DFT results

| compound | symmetry | system | functional | remark | result | measured |
|---|---|---|---|---|---|---|
| CdHg4ZnSe6 | Cm | (010) surface, 6.4 Å film | Stillinger-Weber (force field) | - | surface energy 0.54 J/m2 | - |
| orthorhombic PtGe | - | - | DFT (PBE) | doubtful: it includes the strain energy of another functional's geometry | formation energy -0.42 eV/atom | formation enthalpy = -91 kJ/mol (by direct synthesis calorimetry) |
| ZrHfCl8 | #3 | - | PBE+D3(BJ) | - | bulk modulus 12 GPa | - |
| SrCl2(100) | #58 | 6.6-Å-thick slab | r2SCAN meta-GGA | - | electron affinity 1.94 eV | - |
| InGaS2 | - | Pb substituting for Ga in a sheet, 1 in 9 | r2SCAN meta-GGA | - | net spin moment of the cell 1 μB; largest spin moment on one atom 0.098 μB | - |
| Mg3AsSb | #25 | neutral Mg interstitial (Mg_i), vs. pure elements, 30 atoms/cell | DFT (PBE) | - | formation energy 0.65 eV | - |
| Zr3GeO8 | #121 | neutral vacancy on the Zr sublattice (VZr) (4-fold site), calculated in a cell of 24 atoms | DFT (PBEsol) | - | mean outward shift of the defect site's first shell of neighbours 0.064 Å; largest shift of a host atom 0.260 Å | - |
| CsRbO2 | Imm2 | (100) surface, 6.3 Å film | DFT (PBEsol) | - | electron affinity 1.27 eV | - |
| In3Ga4AlAs8 | Pm | neutral Al-on-Ga antisite (site 4 of 4), 32-atom cell | DFT (PBE) | - | mean outward shift of the defect site's first shell of neighbours -0.009 Å; largest shift of a host atom 0.013 Å | - |
| LiHS | #26 | - | HSE06@PBE | - | theoretical widest gap near the Fermi level 4.530 eV; theoretical gap between filled and empty levels 4.530 eV | - |
| Ge5SiN8 | #6 | neutral vacancy on the N sublattice (VN) (site 6 of 8), vs. pure elements, 28 atoms/cell | DFT-LDA | doubtful: it includes the strain energy of another functional's geometry | formation energy 3.04 eV | - |
| BaCl2 | - | slab cut parallel to the (001) plane, thickness ≈ 9 Å, I substituted for the outermost Cl | DFT-LDA | - | electron affinity 2.51 eV | - |
| Li2O | #225 | - | DFT (PBEsol) | - | highest zone-centre vibration of the computed cell 728.4 cm⁻¹ | - |
| B11 AgZr | - | - | MEAM (force field) | - | volume 20.0 Å³/atom | volume = 19.85 Å³/atom (diffraction) |
| GaLiCs2H6 | #164 | - | DFT-LDA | - | formation energy -0.32 eV/atom | - |
| WNbTaSe2S4 | #8 | - | DFT-LDA | doubtful: it includes the strain energy of another functional's geometry | formation energy -1.09 eV/atom | - |